First-principles data

At the PBE level, ordered AlP0.875As0.125 (R3m, #160) shows an average electron effective mass of 0.33 m₀. According to HSE06, manganese ditelluride (MnTe2) (Pa-3, #205) has a maximum local spin moment of 4.020 Bohr magnetons. Measurements on MnTe2 (Pa-3) find an ordered moment of 4.28 μB (for Mn, at 4 K).